Calculated properties

Q: What does HSE06@PBE give for SnSi$_{2}$(11$\bar{2}$0) (P3m1, no. 156) (d$_{slab}$ = 4.1 Å, hydrogen termination)?
A: The calculated band gap E$_{g}$ is 2.7 eV.

Q: What does HSE06 hybrid DFT give for ordered Hf$_{0.5}$Ti$_{0.5}$O$_{2}$(001) (P2/c, no. 13) (d$_{slab}$ = 5.1 Å)?
A: The calculated band gap E$_{g}$ is 4.5 eV.
When Hf0.5Ti0.5O2 (orthorhombic, Pbcn) is measured, the optical gap is 3.42 eV (film, annealed, indirect allowed transition, XPS Hf:Ti 0.38:0.62, optical absorption).

Task: estimate the HSE06@PBE result for rutile-type silicon dioxide(100) (d$_{slab}$ = 10.6 Å).
Answer: calculated band gap E$_{g}$ 6.5 eV
Measurements on bulk SiO2 (P42/mnm) find an optical gap of 8.75 eV (single crystal, 290 K, optical absorption threshold).

Task: estimate the rSCAN result for the (010) surface of SnGeSb2Se2Te3 (Cm) (11.8 Å film).
Answer: calculated band gap E$_{g}$ 0.7 eV

Q: What does revPBE give for SnSi$_{2}$Ge$_{3}$N$_{8}$ (Pm, no. 6)?
A: The calculated band gap E$_{g}$ is 2.3 eV.

Q: What does DFT (PBEsol) give for AlIn$_{2}$Sc$_{2}$N$_{5}$ (C2/m, no. 12)?
A: The calculated band gap E$_{g}$ is 1.5 eV.

Task: estimate the DFT (PBEsol) result for the (100) surface of Li2Sn5 (P4/mbm) (5.1 Å film).
Answer: calculated band gap E$_{g}$ 0.0 eV

Task: estimate the r²SCAN+rVV10 result for Pd$_{2}$CaP$_{2}$(100) (I4/mmm, no. 139) (d$_{slab}$ = 8.2 Å).
Answer: calculated band gap E$_{g}$ 0.0 eV
Experiment gives bulk Pd2CaP2 (ThCr2Si2 type, I4/mmm) a band gap of 0 eV (a metal, no gap).